Computed values

When Cu (Fm-3m) is measured, the volume is 11.83 Å³/atom (diffraction).
Q: What does MACE-MPA-0 (machine-learned potential) give for bcc Cu?
A: The cell volume per atom is 12 Å^3/atom.